DFT results

Within MEAM (force field), Ti7Ni6 (No. 166) (+0.75% biaxial strain in the (0001) plane) is found to have a volume of 13.8 A^3/atom. Within r2SCAN+D3(BJ), C8H5NiS5 (No. 4) is found to have a volume of 13.8 A^3/atom. Experiment gives C8H5NiS5 (P21) a volume of 14.36 Å³/atom (293 K, diffraction). C18H12P4 (P-1) was studied in rVV10, where its volume equals 12.5 A^3/atom. Within DFT-HSE06, Sc2GeO4 (No. 227) (at 4 GPa) is found to have a volume of 12.8 A^3/atom.